First-principles data

## CuAu-ordered CuAlSe2 (P-4m2), +0.8% uniaxial strain along [110]
r²SCAN+D3(BJ) results
volume per atom: 21.1 Å³ per atom
observed: unstrained CuAlSe2 (I-42d): volume 21.54 Å³/atom (diffraction)

## CuAu-ordered InGaP₂, -0.5% uniaxial strain parallel to [001]
rVV10 results
volume per atom: 23.8 Å³ per atom

## InGa3P3Sb (R3m), +0.5% biaxial strain in the (0001) plane
SevenNet-0 (machine-learned potential) results
volume per atom: 24.3 Å³ per atom

## MgZnSi₂P₄ (#82)
PET-MAD-S 1.6+D3(BJ) (machine-learned potential) results
volume per atom: 19.7 Å³ per atom

## Ga4P2BiSb (P-4m2)
DFT (PBEsol) results
volume per atom: 24.7 Å³ per atom

## C54 TiGe2 (Fddd), +1% biaxial strain in the (100) plane
DFT-LDA results
volume per atom: 15.5 Å³ per atom
observed: unstrained TiGe2 (Fddd): volume 15.97 Å³/atom (diffraction)

## B20 RhSn
HSE03 results
volume per atom: 17.0 Å³ per atom
observed: volume 16.92 Å³/atom (diffraction)

## In₃BiO₇ (#63)
DFT (PBEsol) results
volume per atom: 12.8 Å³ per atom

## Ba₂PbF₆ (#71), biaxial ε∥ = +0.8%, (010) plane
HSE06 hybrid DFT results
volume per atom: 19.3 Å³ per atom

## Al3B3As4Sb2 (P3m1)
r²SCAN+SOC results
volume per atom: 20.0 Å³ per atom

## Sn₃SiGe₄ (#38)
HSE06 hybrid DFT results
volume per atom: 26.9 Å³ per atom

## AgScZr₂ (#99)
MS0 results
volume per atom: 21.7 Å³ per atom

## Hf₃Fe₂Ni (#123)
MACE-MPA-0 (machine-learned potential) results
volume per atom: 15.6 Å³ per atom

## Pd3PtAu2In6 (Immm)
PET-OMat-S (machine-learned potential) results
volume per atom: 19.0 Å³ per atom

## half-Heusler TaPtGa
PET-OMat-S (machine-learned potential) results
volume per atom: 18.6 Å³ per atom

## CsNaSeF₆ (#149), biaxial ε∥ = -2%, (0001) plane
DFT (PBEsol) results
volume per atom: 19.8 Å³ per atom